Calculated properties

ordered Ru<sub>2</sub>Si<sub>0.25</sub>Ge<sub>0.75</sub> (P-6m2, hexagonal) by SevenNet-0 (machine-learned potential) => ΔE<sub>f</sub> -0.15 eV atom⁻¹
PbSi7 (Pm) by MACE-MPA-0 (machine-learned potential) => ΔE<sub>f</sub> 0.16 eV atom⁻¹
Co11 O16 Zn1 (P-4m2, tetragonal) by PBE+U => ΔE<sub>f</sub> -1.43 eV atom⁻¹
C6 Ge1 Si5 (P3m1, trigonal) by RPBE (remark: doubtful: it includes the strain energy of another functional's geometry) => ΔE<sub>f</sub> -0.10 eV atom⁻¹
VWO5 (Amm2) by PBEsol => ΔE<sub>f</sub> -2.23 eV atom⁻¹
Cs2AuInBr6 (Pmn21) by LDA (remark: doubtful: it includes the strain energy of another functional's geometry) => ΔE<sub>f</sub> -1.24 eV atom⁻¹
cubic strontium hafnate by WC (remark: doubtful: it includes the strain energy of another functional's geometry) => ΔE<sub>f</sub> -3.40 eV atom⁻¹ [lab value: SrHfO3 (Pnma): formation enthalpy = -1784 kJ/mol (298 K, Kubaschewski's thermochemical tables)]
Nb7 Pt6 (R-3m, rhombohedral) by revPBE (remark: doubtful: it includes the strain energy of another functional's geometry) => ΔE<sub>f</sub> -0.45 eV atom⁻¹
Al1 B5 N6 (P-6m2, hexagonal) by PET-OMAD-S+D3(BJ) (machine-learned potential) => ΔE<sub>f</sub> -0.81 eV atom⁻¹
HfSSe (P3m1), P3m1 order with 25% unlike pairs by LDA (remark: doubtful: it includes the strain energy of another functional's geometry) => ΔE<sub>f</sub> -1.52 eV atom⁻¹
F4 Rb1 Sc1 (P4/mbm, tetragonal) by PBE => ΔE<sub>f</sub> -3.59 eV atom⁻¹
As1 Ga2 Hg1 Li2 (P3m1, trigonal) by PBE (remark: doubtful: it includes the strain energy of another functional's geometry) => ΔE<sub>f</sub> -0.26 eV atom⁻¹
B1 N2 Sb1 (P-6m2, hexagonal) by optB88-vdW => ΔE<sub>f</sub> 1.47 eV atom⁻¹
Cr2 N4 Ti1 Zr1 (P2/m, monoclinic) by MACE-MPA-0 (machine-learned potential) => ΔE<sub>f</sub> -1.02 eV atom⁻¹
Pd3Pt2NiSi3 (Pm) by PBEsol => ΔE<sub>f</sub> -0.73 eV atom⁻¹
Mg2 O5 Sn1 Zn2 (R3m, rhombohedral) by MACE-MPA-0 (machine-learned potential) => ΔE<sub>f</sub> -1.91 eV atom⁻¹
Al1 In5 N6 (Pmm2, orthorhombic) by PBE => ΔE<sub>f</sub> -0.08 eV atom⁻¹
In1 Na1 O1 (P4/mmm, tetragonal) by PBE => ΔE<sub>f</sub> -0.91 eV atom⁻¹
Ti7CN6 (R-3m) by PET-OMat-S (machine-learned potential) => ΔE<sub>f</sub> -1.66 eV atom⁻¹
Al2 As5 B3 (C2, monoclinic) by MACE-MPA-0 (machine-learned potential) => ΔE<sub>f</sub> 0.00 eV atom⁻¹
N7 Nb1 Zr6 (R-3m, rhombohedral) by MACE-MPA-0 (machine-learned potential) => ΔE<sub>f</sub> -1.64 eV atom⁻¹
Na1 Ni1 O4 Te1 (Imma, orthorhombic) by PBE+U => ΔE<sub>f</sub> -1.49 eV atom⁻¹
S4 Ta1 W1 (P-6m2, hexagonal) by PBEsol (remark: doubtful: it includes the strain energy of another functional's geometry) => ΔE<sub>f</sub> -1.01 eV atom⁻¹
Ba1 Cs1 Sb4 (Pm, monoclinic) by PET-OMat-S (machine-learned potential) => ΔE<sub>f</sub> -0.49 eV atom⁻¹
zincblende magnesium sulfide by SCAN => ΔE<sub>f</sub> -1.67 eV atom⁻¹ [lab value: MgS (Fm-3m): formation enthalpy = -347 kJ/mol (298 K)]
Ba2 Bi1 Nb1 O6 (Amm2, orthorhombic) by PBEsol => ΔE<sub>f</sub> -2.45 eV atom⁻¹
Cd3 Hg1 S3 Te1 (Cm, monoclinic) by r2SCAN => ΔE<sub>f</sub> -0.60 eV atom⁻¹
LiAgCl2 (R-3m) by PET-MAD-S 1.6 (machine-learned potential) => ΔE<sub>f</sub> -1.36 eV atom⁻¹
MgSn2SSe2 (P-3m1) by PET-OMat-S (machine-learned potential) => ΔE<sub>f</sub> -0.67 eV atom⁻¹
Br2 Cs1 Ge1 I1 (Amm2, orthorhombic) by PBEsol => ΔE<sub>f</sub> -1.18 eV atom⁻¹
Ga3 N2 P1 (P6<sub>3</sub>mc, hexagonal) by SevenNet-l3i5 (machine-learned potential) => ΔE<sub>f</sub> -0.20 eV atom⁻¹
Lu4Ti3O12 (R-3) by LDA (remark: doubtful: it includes the strain energy of another functional's geometry) => ΔE<sub>f</sub> -3.64 eV atom⁻¹